Computed values

crystal, symmetry, case, method, remark, result, expt.
Re₂TaS₂Se₄, P3m1, -, rev-vdW-DF2, -, V/N 20.1 Å³ per atom, -
C₁₂H₁₂Cl₄CuN₂, P1̄, -, HSE06+D3(BJ), doubtful: it includes the strain energy of another functional's geometry, formation enthalpy -0.21 eV/atom, -
RhIr₂S₈, P1̄, -, r2SCAN, -, density of states within about 0.4 eV of the Fermi energy 0.319 states/eV per atom, -
C₄H₅N₃O₂, P1, uniaxial strain ε = -1% along [010], HSE06+D3, -, V/N 9.5 Å³ per atom, "unstrained C4H5N3O2 (P1): volume = 9.69 Å³/atom (105 K, diffraction)"
TaMg₂N₃, C2/c, uniaxial strain ε = +0.75% along [010], HSE06, -, V/N 12.2 Å³ per atom, -
SnGaTi₄, P6̄m2, "(0001) biaxial strain, ε = +0.5%", r2SCAN, -, density of states within about 0.2 eV of the Fermi energy 0.923 states/eV per atom; elastic strain energy 0.671 meV/atom; avg. in-plane stress (+ = tension) 1.523 GPa, -
HfNbPtS6, P3m1, -, r2SCAN, -, reflectance at 589 nm 36.31 %; RI at 589 nm 3.724; optical constant k at λ = 589 nm 1.035; RI at 193 nm 2.214; optical constant k at λ = 193 nm 1.801, -
Mo₂V₅Ti, I4/mmm, -, r2SCAN+rVV10, -, V/N 14.1 Å³ per atom, -
Li7TaO6, R3, "+1% biaxial strain in the (10-10) plane, other dimensions held", GLLB-SC, doubtful, electron effective mass m* 3.79 m_0, -
SiCl3, R-3, -1.6% biaxial strain in the (0001) plane, optB88-vdW, doubtful, hole effective mass (harmonic mean over directions) 2.109 m_0, -
MnRh5Co2, I4/mmm, -, MACE-MPA-0 (machine-learned potential), -, elastic constant C44 148.3 GPa; ν_VRH 0.273; longitudinal sound velocity vl (polycrystalline) 5.867 km/s; S-wave velocity of the polycrystalline material 3.279 km/s; ΘD (elastic) 456.9 K, -
AlHgCsCl₆, P312, -, r2SCAN, -, elastic constant C33 20.76 GPa; elastic constant C44 6.58 GPa; ν_VRH 0.359; longitudinal sound velocity vl (polycrystalline) 2.832 km/s; S-wave velocity of the polycrystalline material 1.326 km/s; ΘD (elastic) 139.6 K, -
CuPt₅Ni₄, P4/mmm, -, PBEsol, -, V/N 12.9 Å³ per atom, -
MgBa₂Sb₂, P3̄m1, -, r2SCAN, -, V/N 39.5 Å³ per atom, -
ordered Cd₀.₂Mg₀.₂Zn₀.₆O, P1, uniaxial strain ε = +2.4% along [010], r2SCAN, -, V/N 12.7 Å³ per atom, -
VKSe₂O₈, C2/m, same cell size and shape as KVS₂O₈, rMGGAC, -, magnetic moment 0.00 μ_B/atom, -